DFT results

Formula & Space group & Functional & Result & measured \\
\hline
corundum-type In2O3 & R-3c & r²SCAN+rVV10 & total magnetic moment per atom 0.0 μB/atom & - \\
In2 N4 Si1 Zn1 & Pna21, no. 33 & r2SCAN & crystal density 6.21 g/cm3; energy above the convex hull of competing phases 30 meV per atom; cohesion energy 4.27 eV per atom & - \\
LiSi2N3 & Cmc21 & HSE06 & computed electronic band gap 6.5 eV & band gap 6.4 eV (powder) \\
F8 Se1 Ti1 & P-1, no. 2 & r²SCAN+rVV10 & heat of formation -2.7 eV per atom & - \\